Computed values

| compound | symmetry | case | theory | V/N [Å³ per atom] | measured |
|---|---|---|---|---|---|
| AlLiH4 | Cmmm | - | r2SCAN | 9 | AlLiH4 (P21/c): volume = 11.47 Å³/atom (diffraction) |
| ZrMgSb2O8 | Immm | - | r2SCAN | 12 | - |
| Cu3Y | Pmmn | no spin | r2SCAN | 16 | - |
| V2Co2O7 | P2_1/c | - | r²SCAN+U | 12 | volume = 11.71 Å³/atom (diffraction) |
| Bi9AgMg4Sr9 | Pmc2_1 | - | r²SCAN+rVV10 | 34 | - |
| NiSmP | P6_3/mmc | - | r2SCAN | 18 | - |
| Ti4MgO3 | R-3m | - | r2SCAN | 11 | - |
| MnIrAl4 | Pmmm | - | r2SCAN | 14 | - |
| MgI2 | P42/mnm | - | r2SCAN | 35 | MgI2 (P-3m1): volume = 34.18 Å³/atom (150 K, diffraction) |
| Mo2HfO8 | Pmn2_1 | - | r²SCAN+rVV10 | 18 | - |
| Fe2MnO5 | Pnnm | - | r²SCAN+U | 13 | - |
| Fe2MoO6 | Pbcn | - | r²SCAN+U | 11 | - |
| AlSe | R3m | - | r²SCAN+rVV10 | 25 | - |
| Sc2TeSe2 | Immm | - | r²SCAN+rVV10 | 27 | - |
| InS | R3m | - | r2SCAN | 27 | InS (Pnnm): volume = 23.29 Å³/atom (diffraction) |
| NdWBO6 | P21 | - | r²SCANh | 12 | - |
| K2B2S5 | Pbcn | - | HSE06 | 33 | - |
| GaTeBr | Pnnm | - | HSE06+D3 | 30 | - |
| Th3Si2Se | Immm | - | r2SCAN | 27 | - |
| TcReW2 | P4_2/mmc | - | r2SCAN | 15 | - |
| Ta2SnCoO8 | Cmmm | - | r²SCAN+U | 12 | - |
| Ti10Co2CN4I3 | P-4m2 | - | r2SCAN | 18 | - |
| OsAc4CI2 | P-3m1 | - | r2SCAN | 33 | - |
| Cu7ScAs | P4/nmm | - | r2SCAN | 13 | - |